Pd2P2O7 (C2/m) / HSE06 / computed energy gap: 2.8 eV
Ti2Fe5 (P6/mmm) / PBE / computed energy gap: 0.0 eV
LiPO3 (Cc) / r2SCAN / ρ_calc: 2.07 g cm⁻³ / decomposition energy (negative if stable): 16 meV atom⁻¹ / cohesion energy: 5.14 eV/atom [measured: LiPO3 (phase not stated): density = 2.461 g/cm³]
Fe2PdO6 (P312) / r2SCAN+U / heat of formation: -1.0 eV/atom
HoAu4 (I4/m) / vdW-DF3-opt2 / mean atomic volume: 19 Å³/atom [measured: volume = 18.48 Å³/atom (diffraction)]
Cr2VO6 (P-1) / r2SCAN+U / mean atomic volume: 11 Å³/atom
ordered Rb0.5Li0.5Sn (Fd-3m) / r2SCAN / heat of formation: -0.3 eV/atom
SrBr2·2H2O (C2/m) / HSE06 / computed energy gap: 5.7 eV
Cr4GeS8 (F-43m) / PBE / largest atomic magnetic moment: 2.31 Bohr magnetons / magnetisation μ_0M: 0.00 T / unsigned degree of spin polarisation at E_F: 0.0 % / energy gain of the FM state over the most stable alternative spin configuration: -46 meV per magnetic atom
BeCr12GeO21 (R3) / HSE06 / computed energy gap: 4.0 eV
CsIBr (I4/mmm) / r2SCAN+rVV10 / mean atomic volume: 47 Å³/atom
CsRb2YBr6 (P2_1) / r2SCAN+rVV10 / heat of formation: -2.1 eV/atom
CdSb2O6 (P-31m) / PBE / heat of formation: -1.3 eV/atom
CoPO4 (I-4) / r2SCAN / largest atomic magnetic moment: 2.83 Bohr magnetons / magnetisation μ_0M: 0.00 T / energy gain of the FM state over the most stable alternative spin configuration: -30 meV per magnetic atom [measured: CoPO4 (Pnma): ordered moment = 3.1 μB (for Co, neutron powder diffraction)]
V2CrB2 (P4/mbm) / r2SCAN / modulus of rigidity: 231 GPa / Young's modulus (Y): 536 GPa
CuNi(BO3)F (Pc) / r2SCAN+U / net magnetic moment μ: 0.0 Bohr magnetons per atom
SrCdOsO5 (C2/c) / r2SCAN / ρ_calc: 7.19 g cm⁻³ / cohesion energy: 4.81 eV/atom
Li10Ni27Sn3O40 (P1) / r2SCAN+U / heat of formation: -1.4 eV/atom
ZrNiAl-type YPdAl / PBEsol / mean atomic volume: 19 Å³/atom
HoAu3 (C2/m) / PBE / heat of formation: -0.7 eV/atom
L21 Co2TiAl, double counting: fixed, kelvin: 600 / PBEsol+DMFT at 600 K with a fixed double counting, paramagnetic / paramagnetic DMFT band gap: 0.0 eV / correlation-induced mass enhancement calculated with DMFT: 1.7 / Sommerfeld coefficient γ per formula unit from DMFT: 19.6 mJ/(mol K²) / largest screened local moment along one axis from paramagnetic DMFT: 0.4 Bohr magnetons / max. local √⟨m_z²⟩ (DMFT): 1.58 Bohr magnetons
ZnMnGa4Se8 (P-4) / r2SCAN+rVV10 / computed energy gap: 1.9 eV
YTaN3 (Pbam) / r2SCAN / computed energy gap: 0.9 eV
ThMn2Be2 (I4/mmm) / r2SCAN / mean atomic volume: 16 Å³/atom